Computed values

Compound & Symmetry & Case & measured & Theory & Remark & Result \\
\hline
In₂GaAl₂N₅ & I4̄m2 & - & - & PET-MAD-S 1.6 (machine-learned potential) & - & volume 12.5 Å³/atom \\
Co₅Pd & P3̄m1 & P = 10 GPa & - & PBEsol & - & density of states within about 0.2 eV of the Fermi level 1.056 states/eV per atom; spin polarisation near the Fermi level -69.26 %; largest spin moment on one atom 1.737 μB \\
B₃P₂Sb & Imm2 & - & - & HSE06 & - & calculated smallest direct gap 1.436 eV \\
CdLa₂VO₆ & R3̄ & - & - & r2SCAN+D3(BJ) & - & largest spin moment on one atom 0.827 μB \\
10H-silicon carbide & P3m1 & -1% [0001] uniaxial strain & unstrained SiC (phase not stated): static permittivity = 9.72 (single crystal, infrared Lorentz oscillator parameter) & r2SCAN & - & static dielectric constant 9.9 \\
hcp nickel & - & - & Ni (Fm-3m): volume = 10.94 Å³/atom (diffraction) & PBEsol & - & volume 10.4 Å³/atom \\
MgCd₃S₄ & Pmm2 & - & - & LDA & - & calculated band gap 1.30 eV \\
Sr₂CaAl & P4mm & - & - & PBEsol & without LO-TO splitting & highest zone-center phonon 200 cm-1 \\
powellite (calcium molybdate) & - & +2% axial strain along [001] at fixed cross-section & unstrained CaMoO4 (I41/a): band gap = 3.87 eV (powder, optical band gap) & DD-r2SCANH & - & calculated smallest direct gap 6.146 eV \\
La₂PdCuGe₂ & P6̄m2 & +1.6% [11̄00] uniaxial strain & - & PBEsol & - & calculated band gap 0.00 eV \\
Mo₂Ru₂CoIrSi₆ & Fmm2 & shear strain of +3.6% between the [010] and [001] directions & - & optB88-vdW & - & density of states within about 0.4 eV of the Fermi level 0.437 states/eV per atom \\
Ba3Lu4O9 & R3 & +2.4% biaxial strain in the (10-10) plane & - & PBEsol & doubtful: two programs disagree under PBEsol & energy relative to the unstrained cell 12.11 meV/atom \\
LuRu & Pm3̄m & - & - & PBEsol & - & Poisson's ratio (Hill average) 0.319; longitudinal speed of sound in a polycrystal 4.118 km/s; transverse speed of sound in a polycrystal 2.125 km/s; elastic Debye temperature 271.4 K \\
RbLiZnS2 & C2/c & +4.5% biaxial strain in the (100) plane & - & r2SCAN & - & calculated band gap 2.99 eV \\
LuSH & P6̄m2 & - & - & LDA & - & volume 13.1 Å³/atom \\
LaZr3 & Pmm2 & - & - & MACE-MPA-0 (machine-learned potential) & - & shear modulus (Hill average) 22.68 GPa; Young's modulus (Hill average) 60.80 GPa; Poisson's ratio (Hill average) 0.340; longitudinal speed of sound in a polycrystal 3.731 km/s; transverse speed of sound in a polycrystal 1.836 km/s; elastic Debye temperature 208.6 K \\